1. hafnium molybdenum titanium oxide (HfMo2TiO8) (space group Pm), at 8 gigapascals: DFT-PBEsol computed E_gap 0.00 eV
2. cubic TiSrO3 (space group Pm-3m), uniaxially strained by +1.5% along [111]: DFT-HSE06 computed E_gap 3.37 eV; vs experimental value: unstrained TiSrO3 (perovskite, Pm-3m): band gap 3.3 eV